Simulation summary

compound, space group, case, method, V/N [Å³ per atom], lab value
GaBNP, P3m1, +1.2% (0001) biaxial strain, MACE-MPA-0+D3(BJ) (machine-learned potential), 12.0, -
AlCoCu₂, P4mm, -, MACE-MPA-0 (machine-learned potential), 11.9, -
delafossite LaCuO₂, -, 8 GPa, DFT-PBEsol, 16.6, LaCuO2 (R-3m) at ambient pressure: volume 18.10 Å³/atom (diffraction)
ordered Mg₀.₅Zn₀.₅Te, P4̄m2, -, DFT-PBEsol, 30.5, -
B2 YAu, -, -, PET-OMAD-S (machine-learned potential), 22.3, volume 22.54 Å³/atom (diffraction)
2H-ZnS, -, +2% (0001) biaxial strain, DFT-PBEsol, 19.7, unstrained ZnS (P63mc): volume 19.81 Å³/atom (diffraction)
LaB₆, Pm3̄m, -1.6% (001) biaxial strain, DFT-PBEsol, 9.8, unstrained LaB6 (Pm-3m): volume 10.26 Å³/atom (diffraction)
TaNb₂, Fd3̄m, -, PET-MAD-S 1.6 (machine-learned potential), 18.4, -
MgO, Fm3̄m, -1% (001) biaxial strain, vdW-DF-cx, 9.5, unstrained MgO (Fm-3m): volume 9.34 Å³/atom (diffraction)
fcc Al, -, -, vdW-DF, 17.1, volume 16.41 Å³/atom (diffraction)
NaCl-type SrTe, -, 0.5 GPa, DFT-PBE, 37.4, -
ordered Mg₀.₇₅Zn₀.₂₅S, P4̄3m, -, DFT-PBEsol, 21.7, -
rock-salt CaSe, Fm-3m, +2.25% uniaxial strain along [001], optB88-vdW, 26.4, -
WRu₂Al, Fm3̄m, -, DFT-PBEsol, 14.0, -
ordered AlAs₀.₅P₀.₅, P4̄m2, -, SCAN, 21.6, -
LiAuSn, P6₃/mmc, -, DFT-r2SCAN, 19.4, volume 19.01 Å³/atom (diffraction)